First-principles data

Formula & Space group & System & Theory & Remark & Result & experiment \\
\hline
rhombohedral Zn$_{2}$LaSbO$_{6}$ & R$\bar{3}$, rhombohedral & - & PBE & - & atomic volume 14.1 Å³ per atom & - \\
tetragonal ordered MgS$_{0.4}$Se$_{0.4}$Te$_{0.2}$ & I4mm, tetragonal & - & PET-MAD-S 1.6 (machine-learned potential) & - & bulk elastic modulus 56 GPa & - \\
monoclinic ordered Ga$_{0.75}$Al$_{0.25}$N & Cm, monoclinic & Cm order with 33% unlike pairs & PBE & - & computed electronic band gap 2.03 eV & Ga0.75Al0.25N (alloy): optical gap 4.2 eV (film, nanostructure, 10 K, approximate absorption edge, waveguide layer in GaN quantum dot heterostructure, photoluminescence excitation) \\
GeSiO4 & Cmmm & - & r2SCAN & - & minimum optical phonon frequency ω$_{min}$ at the Γ point (imaginary modes negative) 196.0 cm⁻¹ & - \\
orthorhombic PtAgCuAl & Pmmm, orthorhombic & +3.6% uniaxial strain along [001] & EAM (force field) & doubtful: it relaxed to a cell whose proportions differ from the given one's by over 8% & ΔE vs. the undeformed cell 5.851 meV/atom; uniaxial stress (tension positive) 3.625 GPa & - \\
AlGa2As3 & P3m1 & - & GW (G0W0 from PBE) & - & computed E$_{g}$ (direct) 1.272 eV & - \\
NiAs-type TiSb & - & - & PBEsol & - & a 3.981 angstrom; lattice parameter c 6.210 angstrom; ρ 6.610 g/cm³; avg. NN distance r$_{NN}$ 2.774 angstrom; shortest Sb–X distance (X in the first shell) 2.774 angstrom; longest Sb bond length in the first coordination shell 2.774 angstrom & a = 4.07, c = 6.306 Å (NiAs type) \\
triclinic ordered InAl$_{0.5}$Ga$_{0.5}$Se$_{3}$ & P1, triclinic & - & PBE0@PBE & - & computed E$_{g}$ (direct) 2.379 eV & - \\
Ag3Cd & P63/mmc & +1.5% uniaxial strain along [0001] & PBEsol & - & atomic volume 17.5 Å³ per atom & - \\
cubic SrTiO$_{3}$ & - & +1.6% biaxial strain in the (001) plane, other dimensions held & rigid-ion Morse (force field) & - & ΔE vs. the undeformed cell 6.939 meV/atom; ⟨σ$_{∥}$⟩ (tension positive) 5.507 GPa & - \\
cubic perovskite CsCaCl$_{3}$ & Pm$\bar{3}$m, cubic & +1.5% biaxial strain in the (110) plane & r2SCAN+rVV10 & - & ΔE vs. the undeformed cell 2.316 meV/atom; ⟨σ$_{∥}$⟩ (tension positive) 0.782 GPa & - \\
bcc Sc & - & - & PBE & - & atomic volume 24.9 Å³ per atom & Sc (P63/mmc): volume 25.00 Å³/atom (diffraction) \\
hexagonal ordered Ta$_{0.5}$Nb$_{0.5}$C & P$\bar{6}$m2, hexagonal & - & PBEsol & without LO-TO splitting & highest-frequency Γ mode without LO–TO splitting 695 cm⁻¹ & - \\
orthorhombic Ti$_{2}$CSi & Pmc2$_{1}$, orthorhombic & - & RPBE & doubtful & near-Fermi-level density of states (DOS, window half-width ≈ 0.2 eV) 0.268 states/eV per atom & - \\
monoclinic GdIrPt$_{3}$As$_{6}$ & C2/c, monoclinic & - & PBE+U & - & a 8.606 angstrom; b-axis length 8.478 angstrom; lattice parameter c 11.97 angstrom; ∠(a, c) of the conventional cell 91.40 degrees & - \\
orthorhombic perovskite BaZrS$_{3}$ & - & - & r2SCAN & - & bulk elastic modulus 54 GPa & - \\
tetragonal V$_{3}$Mn$_{3}$Ga$_{2}$N$_{2}$ & P$\bar{4}$m2, tetragonal & -0.5% biaxial strain in the (110) plane & PBE & - & magnetization M 0.38 μB/atom & - \\
orthorhombic Au$_{2}$In & Amm2, orthorhombic & +1.5% biaxial strain in the (001) plane & optB88-vdW & - & near-Fermi-level density of states (DOS, window half-width ≈ 0.2 eV) 0.281 states/eV per atom & - \\
orthorhombic Ga$_{3}$AlAs$_{3}$Bi & Amm2, orthorhombic & - & r2SCAN & doubtful: the gap is so narrow that the bands may be crossed or inverted & computed E$_{g}$ (direct) 0.048 eV & - \\
rhombohedral ordered Cd$_{0.5}$Zn$_{0.5}$Se$_{0.5}$Te$_{0.5}$ & R3m, rhombohedral & - & LDA & doubtful: it includes the strain energy of another functional's geometry & ΔH$_{f}$ -0.44 eV/atom & - \\
monoclinic HfPtSe$_{4}$ & C2/m, monoclinic & +1% biaxial strain in the (100) plane & r2SCAN & - & computed electronic band gap 0.24 eV & - \\
Pb2CdBr6 & P3m1 & - & LDA & - & electron effective mass m* 0.32 m₀ & - \\
trigonal Co$_{2}$OS & P3m1, trigonal & - & PBEsol & - & magnetization M 0.45 μB/atom & - \\
rhombohedral YSc$_{2}$InN$_{4}$ & R$\bar{3}$m, rhombohedral & - & PBEsol & - & C$_{13}$ 98.67 GPa; C$_{33}$ 368.8 GPa; C$_{44}$ 105.4 GPa; Poisson's ratio (Hill) 0.241; longitudinal sound velocity v$_{l}$ (polycrystalline) 7.718 km/s; transverse acoustic velocity v$_{T}$ in polycrystalline form 4.510 km/s & - \\